Computed values

At the PBEsol level, Cu2NiSn [Pmmn] (+1.5% biaxial strain in the (001) plane) shows a volume of 13.4 Å³/atom. When unstrained Cu2NiSn (Fm-3m) is measured, the volume is 13.26 Å³/atom (diffraction).
According to PBE, Ir3PtGeSi3 [Pm, #6] has a volume of 15.1 Å³/atom.